First-principles data

HfTaSnSe6 [P3m1, trigonal]
functional: r2SCAN+D3(BJ)
electronic density of states near the Fermi level (within about 0.2 eV): 0.276 states/eV per atom

GaAl2B2As5 [Imm2, orthorhombic]
functional: PET-OMAD-S (machine-learned potential)
K0: 87 GPa

Cs2SiS3 [C2/m, monoclinic]
functional: PET-MAD-S 1.6 (machine-learned potential)
average volume per atom: 33.7 A^3/atom

Ga7N3As4 [R3, rhombohedral]
functional: PET-OMat-S (machine-learned potential)
elastic stiffness constant C44: 48.05 GPa
Poisson's ratio (Voigt–Reuss–Hill average): 0.239
empirical Vickers hardness estimate: 8.406 GPa
longitudinal sound velocity vl (polycrystalline): 5.398 km/s
transverse elastic wave velocity in the polycrystal: 3.160 km/s
ΘD (elastic): 400.6 K

Ca4AsSe2Cl [I4/mmm, tetragonal]
functional: PBEsol
average volume per atom: 25.2 A^3/atom

AgAuCl4 [C2/c, monoclinic], ε_biax = +2% in the (001) plane
functional: rVV10
lowest optical phonon frequency at Γ (imaginary shown as negative): 27.41 cm-1

Cu2HgGeSe2Te2 [Fmm2, orthorhombic], ε_biax = +0.8% in the (010) plane
functional: HSE06
strain energy: 1.027 meV per atom
average in-plane stress (σxx + σyy)/2 (tensile > 0): 0.786 GPa

Li5Cu [P4/mmm, tetragonal], with the lattice vectors of Ag5Cu
functional: r2SCAN
lowest optical phonon frequency at Γ (imaginary shown as negative): 83.79 cm-1

Zn2SO [Pm, monoclinic]
functional: N12
K0: 104 GPa

MgSeO4 [I-4, tetragonal]
functional: PBEsol
average volume per atom: 18.4 A^3/atom

fcc Ir, ε_[110] = +0.8%, uniaxial
functional: LDA
electronic density of states near the Fermi level (within about 0.2 eV): 0.926 states/eV per atom
Fermi-surface average of vF: 7.826 10⁵ m/s
direction-averaged Drude plasma frequency: 10.62 eV
orientation-averaged ρλ product: 3.698 10⁻¹⁶ Ω m²
strain energy: 1.631 meV per atom
uniaxial normal stress (compression negative): 4.861 GPa
measured: Ir (Fm-3m): product of resistivity and mean free path = 3.8 10⁻¹⁶ Ω m² (film, 295 K, by Fuchs' model, Fuchs-Sondheimer fit of resistivity against thickness)

FeSi-type RuGe
functional: r2SCAN
a: 4.857 angstrom
density: 10.07 g cm⁻³
average distance from each atom to its closest neighbor: 2.451 angstrom
d_min(Ru–first shell): 2.451 angstrom
longest Ru–X distance (X = first-shell neighbor): 2.974 angstrom
measured: a = 4.85 Å (cubic)

AlGa3GeO8 [Cm, monoclinic]
functional: DD-r2SCANH
calculated Eg: 6.16 eV

Li6PO5F [F-43m, cubic]
functional: SevenNet-l3i5 (machine-learned potential)
average volume per atom: 10.7 A^3/atom

RuPd2NiGe2 [P-4m2, tetragonal]
functional: r2SCAN
electronic density of states near the Fermi level (within about 0.2 eV): 0.729 states/eV per atom
direction-averaged Drude plasma frequency: 3.811 eV
basal-plane Drude plasma energy ħω_p: 4.082 eV
ħω_p,c: 3.200 eV
orientation-averaged ρλ product: 11.75 10⁻¹⁶ Ω m²
resistivity–mean free path product in the basal plane: 10.33 10⁻¹⁶ Ω m²

4H-SiC [P63mc, hexagonal], ε_[11-20] = +0.8%, uniaxial
functional: HSE06
calculated direct band gap: 4.421 eV
measured: unstrained SiC (3C, F-43m): smallest direct gap = 6.0 eV (298 K)

ScZrCuZn [P4mm]
functional: r2SCAN
formation energy: -0.27 eV atom⁻¹

Au2In2BiSb [P-4m2], +1% biaxial strain in the (001) plane
functional: PBEsol
calculated Eg: 0.00 eV

SnPAsO6 [P312, trigonal], with the lattice vectors of SnVAsO6
functional: HSE06
remark: without LO-TO splitting
highest phonon wavenumber at q = 0 (without LO–TO splitting): 880 cm-1

MgAg2In [Fm-3m]
functional: r2SCAN+SOC
average volume per atom: 18.7 A^3/atom

Mg2Zn3S2Te3 [R3m, rhombohedral]
functional: PBEsol
electron effective mass m*: 0.15 m₀

RbGeO6I [P312, trigonal]
functional: MS0
formation energy: -1.25 eV atom⁻¹

SbNS2F6 [C2/m, monoclinic], at a pressure of 3 GPa
functional: HSE06+D3(BJ)
calculated direct band gap: 3.337 eV

In6BiSb2Te2Se [C2/m]
functional: PBEsol
formation energy: -0.18 eV atom⁻¹